Formula	Space group	Theory	Result	experiment
orthorhombic BiGaPd<sub>2</sub>	Pmmn, No. 59	DFT (r2SCAN)	absolute value of the nuclear quadrupole coupling constant of gallium 23.1 MHz; frequency of the uppermost Ga NQR line 12.9 MHz; zz component of the Bi electric-field-gradient tensor in its principal axis system -9.98 ×10²¹ V/m²; η of the EFG at Bi 0.02; absolute value of the nuclear quadrupole coupling constant of bismuth 102 MHz; frequency of the uppermost Bi NQR line 17.0 MHz	-
monoclinic LaPb<sub>2</sub>NaSe<sub>4</sub>	P2/m, No. 10	r2SCAN+rVV10	b-axis electron effective mass 0.24 m₀; electron eff. mass (20° off the (100) normal) 0.63 m₀; electron effective mass at 20° from the c axis 4.0 m₀	-
orthorhombic NbCr<sub>3</sub>Ag<sub>2</sub>S<sub>8</sub>	P222<sub>1</sub>, No. 17	DFT (r2SCAN)	enthalpy of formation -0.87 eV atom⁻¹	-
K3CrH7	Fmm2	r2SCAN shifted to the HSE06 gap	n<sub>∞</sub> 1.69; ε<sub>inf</sub> 2.86; refractive index at 589 nm 1.72; long-wavelength birefringence 0.035; optical anisotropy Δn (589 nm) 0.037; Abbe number 32	-
LaCuGa3	I4mm	DFT (r2SCAN)	absolute value of the nuclear quadrupole coupling constant of copper 2.85 MHz; frequency of the uppermost Cu NQR line 1.43 MHz	-
RbAu4In6	P-6m2	DFT (r2SCAN)	average volume per atom 23.6 Å^3/atom	volume = 23.05 Å³/atom (293 K, diffraction)
monoclinic Pd<sub>2</sub>FeLa<sub>6</sub>	P2<sub>1</sub>/c, No. 14	DFT (r2SCAN)	enthalpy of formation -0.28 eV atom⁻¹	-
Ba4AuSb2	R-3m	r2SCAN+rVV10	number of electrons in occupied 5p states per Ba atom 6.0; Ba 5p-band center vs. E<sub>F</sub> (occupied states) -14.69 eV; number of electrons in occupied 5d states per Au atom 9.9; Au 5d-band center vs. E<sub>F</sub> (occupied states) -4.80 eV; number of electrons in occupied 5s states per Sb atom 1.8; Sb 5s-band center vs. E<sub>F</sub> (occupied states) -9.08 eV	-
monoclinic NdSBr	P2<sub>1</sub>/c, No. 14	r2SCAN+rVV10	C44 25.0 GPa; C55 13.9 GPa; C66 28.7 GPa; C15 8.8 GPa; C25 1.9 GPa; C35 -0.5 GPa	-
monoclinic C4H8AgN3S	#11	r2SCAN+rVV10	average Bader volume of Ag 22.6 Å³; average Bader volume of C 9.8 Å³; average Bader volume of N 15.5 Å³; average Bader volume of H 5.4 Å³; average Bader volume of S 26.4 Å³	-
monoclinic Sn<sub>2</sub>SrRb<sub>2</sub>Te<sub>4</sub>	C2/m, No. 12	hybrid DFT (HSE06)	calculated band gap 1.08 eV	-
tetragonal Zn<sub>2</sub>NiCo	I4/mmm, No. 139	DFT (r2SCAN)	Co 3d PDOS at E<sub>F</sub> (states/eV/Co atom) 0.52; Ni 3d PDOS at E<sub>F</sub> (states/eV/Ni atom) 0.52; Zn 3d PDOS at E<sub>F</sub> (states/eV/Zn atom) 0.008	-
MnV3S6	P6322	DFT (r2SCAN)	enthalpy of formation -1.12 eV atom⁻¹	-
hexagonal GaFeSm<sub>3</sub>S<sub>7</sub>	P6<sub>3</sub>, No. 173	DFT (r2SCAN)	mean atomic spin moment of iron including its induced spin density 3.89 μB	-
AgCd2CoF8	Cmmm	r2SCAN+U	number of electrons in occupied 2p states per F atom 5.7; F 2p-band center vs. E<sub>F</sub> (occupied states) -3.92 eV	-
MgRuPdSn	F-43m	DFT (r2SCAN)	D(E<sub>F</sub>) 0.41 per eV per atom	-